DFT results

When Au2HPS4 (P1, No. 1) (+3% biaxial strain parallel to (001)) is calculated with DFT (r2SCAN), the volume is 25.1 Å³/atom.
When MgHfNiZn (F-43m, No. 216) is calculated with revTPSS, the volume is 15.3 Å³/atom.
Measurements on CaAg (Cmcm) find a volume of 27.05 Å³/atom (diffraction). We ran optB88-vdW on CaAg (Cmcm, No. 63) and found that its volume is 26.4 Å³/atom.
In the lab, AgC2N3 (Pnma) shows a volume of 14.53 Å³/atom (diffraction). When silver dicyanamide (Cmcm, No. 63) is calculated with rev-vdW-DF2, the volume is 14.1 Å³/atom.
We ran DFT (PBEsol) on ScPd2ZnGa2 (P-3m1) and found that its volume is 15.6 Å³/atom.
As measured, BaZnOS (Cmcm) has a volume of 19.47 Å³/atom (240 K, diffraction). When barium zinc oxysulfide (P63mc, No. 186) is calculated with SevenNet-l3i5 (machine-learned potential), the volume is 22.2 Å³/atom.
We ran DFT-LDA on MnFeNiGa (F-43m, No. 216) (at p = 10 GPa) and found that its volume is 10.6 Å³/atom.
When TaRuCo (P63/mmc, No. 194) (-3% strain applied along the [0001] axis) is calculated with MACE-MPA-0 (machine-learned potential), the volume is 13.9 Å³/atom.
We ran r2SCAN+SOC on TiPb (Cmcm, No. 63) and found that its volume is 21.8 Å³/atom.
When PbGe5P6 (Cm, No. 8) is calculated with r2SCAN+D3(BJ), the volume is 22.7 Å³/atom.
When Ta2VCo2Ru (C2/m) is calculated with DFT (PBEsol), the volume is 13.5 Å³/atom.
Measurements on InAs (F-43m) find a volume of 27.79 Å³/atom (diffraction). We ran PET-MAD-S 1.6+D3(BJ) (machine-learned potential) on wurtzite InAs (P63mc) and found that its volume is 28.0 Å³/atom.
We ran DFT-LDA on Cd2AlPN4 (Pmn21, No. 31) and found that its volume is 11.8 Å³/atom.
When Sr2SnO2SeS (Cm, No. 8) (-0.5% biaxial strain parallel to (100)) is calculated with DFT (PBEsol), the volume is 20.2 Å³/atom.
We ran DFT (PBEsol) on CaNi4S2O6 (P-3m1, No. 164) (remark: doubtful) and found that its volume is 12.1 Å³/atom.
When BiIn3S2Te4 (R3m, No. 160) is calculated with rVV10, the volume is 30.1 Å³/atom.
When YTiPO (P4/nmm, No. 129) is calculated with rSCAN, the volume is 16.7 Å³/atom.
We ran DFT (r2SCAN) on MgMo2S4 (Fd-3m) and found that its volume is 19.0 Å³/atom.
We ran MACE-MPA-0 (machine-learned potential) on Cd2ScBiO6 (R3, No. 146) and found that its volume is 13.5 Å³/atom.
When CoCu2In2 (P3m1, No. 156) (at p = 16 GPa) is calculated with r2SCAN+rVV10, the volume is 14.4 Å³/atom.
When LuScInF7 (Amm2, No. 38) is calculated with DFT (PBEsol), the volume is 15.2 Å³/atom.
When Sc2Mg (Cmcm, No. 63) is calculated with DFT (PBEsol), the volume is 23.0 Å³/atom.
We ran BLYP on Ge3Si3C2 (Cm) and found that its volume is 16.9 Å³/atom.
We ran PET-OMat-S (machine-learned potential) on MgZn3O4 (R-3m, No. 166) and found that its volume is 10.1 Å³/atom.